First-principles data

Crystal & Symmetry & System & Functional & Remark & Top optical phonon [cm⁻¹] & measured \\
\hline
NbCdGa2 & P4/mmm & - & optB88-vdW & without LO-TO splitting & 207 & - \\
TiCo$_2$Al$_2$ & I4/mmm, #139 & at 6 GPa & r2SCAN & doubtful; without LO-TO splitting & 350 & - \\
W$_3$TaRh$_2$ & Fmm2, #42 & - & PBEsol & without LO-TO splitting & 345 & - \\
YRhC$_2$ & Amm2, #38 & - & PBEsol & without LO-TO splitting & 1404 & - \\
Heusler NbRu$_2$Ga & - & - & r2SCAN & without LO-TO splitting & 240 & - \\
KRbRuO$_2$Cl$_4$ & I-4m2, #119 & - & PBEsol & without LO-TO splitting & 896 & - \\
ordered Ta$_{0.5}$Nb$_{0.5}$C & P-6, #174 & - & PET-MAD-S 1.6 (machine-learned potential) & without LO-TO splitting & 757 & - \\
ZnTaVO$_6$ & P1, #1 & +2% equibiaxial strain in (001) & PBEsol & without LO-TO splitting & 976 & - \\
PoGa2Te4 & I4/m & - & r2SCAN+D3(BJ) & without LO-TO splitting & 236 & - \\
InAl4P5 & R3m & at 3 GPa & PET-OMAD-S (machine-learned potential) & without LO-TO splitting & 480 & - \\
strontium molybdate(VI) & C2/c, #15 & - & PBEsol & doubtful: it relaxed to a cell whose proportions differ from the given one's by over 8%; without LO-TO splitting & 869 & SrMoO4 (I41/a): highest zone-centre phonon 886 cm⁻¹ (powder, FT-Raman) \\
Ga3AlPN3 & Pm & - & SevenNet-0 (machine-learned potential) & without LO-TO splitting & 519 & - \\
HfMnAu$_4$ & P4/mmm, #123 & - & r2SCAN & without LO-TO splitting & 174 & - \\
V2AlC MAX phase & P63/mmc & -0.5% biaxial strain in the (11-20) plane & PBEsol & without LO-TO splitting & 732 & - \\
Sn$_2$TiS$_2$Se$_4$ & P-3m1, #164 & +3% biaxial strain in (0001), no Poisson relaxation & rVV10 & without LO-TO splitting & 246 & - \\
Cd3Zn2SeTe4 & R3m & - & r2SCAN & without LO-TO splitting & 193 & - \\
Nb2Ti3Ir & R-3m & - & HSE06 & without LO-TO splitting & 438 & - \\
vulcanite cupric telluride & Pmmn, #59 & +4.5% biaxial strain in (001), no Poisson relaxation & HSE06+D3(BJ) & without LO-TO splitting & 183 & - \\
MgNb$_2$Ru$_3$ & P4/mmm, #123 & - & PET-OMat-S (machine-learned potential) & without LO-TO splitting & 335 & - \\
InAl3N2As2 & P3m1 & - & r2SCAN & without LO-TO splitting & 733 & - \\
cobalt digermanide & Cmce, #64 & +3.6% [001]/[100] shear strain & CHGNet 0.3.0 (machine-learned potential) & without LO-TO splitting & 179 & - \\
Al$_5$P$_3$BiSb & R3m, #160 & +3.6% [1-100]/[0001] shear strain & PBEsol & without LO-TO splitting & 432 & - \\
rock-salt gallium monotelluride & Fm-3m, #225 & +0.75% equibiaxial strain in (001) & PET-MAD-S 1.6 (machine-learned potential) & without LO-TO splitting & 84 & unstrained GaTe (monoclinic layered, C2/m): highest zone-centre phonon 283 cm⁻¹ (single crystal, 300 K, micro-Raman) \\
BaPbCdO$_2$Br$_2$ & Cm, #8 & - & PBEsol & without LO-TO splitting & 506 & - \\
Al2B4N5Sb & R3 & - & PBEsol & without LO-TO splitting & 1143 & - \\
NbNi$_2$Si$_2$ & I4/mmm, #139 & - & PET-OMat-S (machine-learned potential) & without LO-TO splitting & 536 & - \\
NbZr$_2$CN$_2$ & Imm2, #44 & - & PET-OMAD-S (machine-learned potential) & without LO-TO splitting & 606 & - \\
HfMoN & P4/nmm & - & SG4 & without LO-TO splitting & 598 & - \\
Ni$_2$CuZn$_5$ & I4/mmm, #139 & - & PBEsol & without LO-TO splitting & 264 & - \\
β-trisilicon tetranitride & - & -1.5% [11-20] uniaxial strain & r2SCAN & without LO-TO splitting & 1076 & unstrained Si3N4 (P63/m): highest zone-centre phonon 1047 cm⁻¹ (Raman) \\
ScIrRhGa & F-43m & - & HSE06 & without LO-TO splitting & 286 & - \\
V$_2$Ir$_3$Ga & P4/mmm, #123 & - & HSE06 & without LO-TO splitting & 340 & - \\